DFT results

As2Co8O16Te (Cmce, #64) by r2SCAN+U → cell volume per atom 11.3 Å3/atom [observed: volume 11.23 Å³/atom (diffraction)]
Bi3GeSe6 (Cmc21, #36) by r2SCAN+rVV10 → cell volume per atom 28.3 Å3/atom
Hf3Nb2Ga3 (P63/mcm) by DFT (r2SCAN) → cell volume per atom 18.3 Å3/atom [observed: volume 18.30 Å³/atom (diffraction)]
B6CdHfMg6O18 (R-3, #148) by DFT (r2SCAN) → cell volume per atom 11.1 Å3/atom
HgMg24Ni3O32Zn4 (I4/mmm, #139) by r2SCAN+U → cell volume per atom 9.5 Å3/atom
SrMn2F6 (P-31m) by r2SCANh → cell volume per atom 15.1 Å3/atom
SbC2N2H5F6 (P21/c, #14) by r2SCAN+rVV10 → cell volume per atom 10.6 Å3/atom [observed: volume 11.39 Å³/atom (143 K, diffraction)]
Ag2GeMgS2Se2 (C2, #5) by DFT (r2SCAN) → cell volume per atom 24.0 Å3/atom
CdPt2U2 (P4/mbm, #127) by DFT (r2SCAN) → cell volume per atom 22.6 Å3/atom
Zn3BeS4 (I-42m) by DFT (r2SCAN) → cell volume per atom 18.2 Å3/atom
Ca7N9NbSi2 (P21/m, #11) by DFT (r2SCAN) → cell volume per atom 14.0 Å3/atom
Al3Y5 (P63/mcm, #193) by r2SCAN+rVV10 → cell volume per atom 27.3 Å3/atom
Al4Mn3 (I4/mmm, #139) by revTPSS → cell volume per atom 12.5 Å3/atom
Mg2N3V (Cmc21, #36) by DFT (r2SCAN) → cell volume per atom 12.0 Å3/atom
Bi2Li4O5 (P-1, #2) by DFT (r2SCAN) → cell volume per atom 12.9 Å3/atom
SrTi(PO4)2 (C2/c) by r2SCAN+rVV10 → cell volume per atom 12.8 Å3/atom [observed: volume 12.90 Å³/atom (293 K, diffraction)]
Mg4Mo2O9 (C2/c, #15) by r2SCAN+U → cell volume per atom 10.6 Å3/atom
Bi3Pd2Se (P-3m1, #164) by r2SCAN+rVV10 → cell volume per atom 24.9 Å3/atom
CSiTiV (P-3m1, #164) by DFT (r2SCAN) → cell volume per atom 12.0 Å3/atom
CdGaSbTe (I212121, #24) by DFT (r2SCAN) → cell volume per atom 32.0 Å3/atom
As2CaO6 (P-31m, #162), NM calculation by r2SCAN+U → cell volume per atom 11.5 Å3/atom
CsCl-type BiTh by DFT (r2SCAN) → cell volume per atom 30.9 Å3/atom
Fe2GaO6 (P321, #150) by DFT (r2SCAN) → cell volume per atom 9.3 Å3/atom
O8SnTi3 (Immm, #71) by hybrid DFT (HSE06) → cell volume per atom 10.7 Å3/atom
Lu(ClO4)3·3H2O (P-1, #2) by r2SCAN+rVV10 → cell volume per atom 11.0 Å3/atom
Ho6Ni6In6H (P-6), no spin by DFT (r2SCAN) → cell volume per atom 18.7 Å3/atom
GeSb2Se4 (R3m) by r2SCAN+rVV10 → cell volume per atom 25.9 Å3/atom
MnTe26Zr27 (P-6m2, #187) by DFT (r2SCAN) → cell volume per atom 24.2 Å3/atom
AsBi11O38Sr8 (P2, #3) by r2SCANh → cell volume per atom 15.3 Å3/atom
La12Sn5S28 (P1) by r2SCAN+rVV10 → cell volume per atom 24.7 Å3/atom
Ga16NbZr31 (Fmm2, #42) by DFT (r2SCAN) → cell volume per atom 20.2 Å3/atom
Ca7Sc16Se32V (C2/m, #12) by HSEsol → cell volume per atom 24.4 Å3/atom